DFT results

crystal	space group	functional	remark	result	experimental value
platinum diselenide (PtSe₂)	P-3m1	B3LYP	it relaxed far from the starting structure	cell volume per atom 40.3 Å^3/atom	volume = 20.18 Å³/atom (diffraction)
cubanite (CuFe₂S₃)	Pnma	vdW-DF2	-	μ_spin(Fe) 2.91 Bohr magnetons	ordered moment = 3.2 μB (for Fe, roughly)
fcc lead	-	rVV10	-	effective isotropic shear modulus μ 11.2 GPa; isotropic Young's modulus 30.8 GPa; isotropic transverse contraction ratio 0.375; stiffness matrix element C11 48.9 GPa; stiffness matrix element C12 37.4 GPa; stiffness matrix element C13 37.4 GPa	shear modulus = 5.59 GPa (fcc), Young's modulus = 16 GPa (fcc, 298 K), Poisson's ratio = 0.44 (polycrystal, 295 K), C11 = 49.7 GPa (fcc, 298 K), C12 = 42.31 GPa (fcc, single crystal, 296 K)
NaV2O5	Pmmn	r2SCAN	-	crystal cohesive energy 5.65 eV/atom	-
Na₂In₂GeS₆	Cc	vdW-DF3-opt2	-	formation energy -0.78 eV/atom	-
211 MAX phase Ta₂AlC	-	revPBE+D3	-	lattice parameter a 3.052 Å; unit cell dimension c 13.786 Å	a = 3.08 Å (powder, X-ray diffraction)
Ti2SnC MAX phase	P63/mmc	LAK	-	effective isotropic shear modulus μ 98.6 GPa; isotropic Young's modulus 240 GPa; isotropic transverse contraction ratio 0.216; stiffness matrix element C11 271 GPa; stiffness matrix element C12 82.1 GPa; stiffness matrix element C13 71.2 GPa	shear modulus = 83.9 GPa, Young's modulus = 207.4 GPa, Poisson's ratio = 0.24
NiWO4	P2/c	BLYP	-	high-frequency dielectric constant 7.96	-
BaFe₂Se₃	Pnma	MS2	-	longitudinal wave velocity vl 3.26 km/s; vT 1.82 km/s; θD 204 K	Debye temperature = 435 K (powder, from Debye-model fit to temperature dependence of 57Fe centre shift, Mössbauer centre shift)
delta-TiH2	Fm-3m	AM05	-	cell volume per atom 7.0 Å^3/atom	volume = 7.25 Å³/atom (diffraction)
Heusler Mn₂VAl	-	BLYP	-	cell volume per atom 12.6 Å^3/atom	-
hcp Hf	P63/mmc	AM05	-	cell volume per atom 21.6 Å^3/atom	volume = 22.35 Å³/atom (diffraction)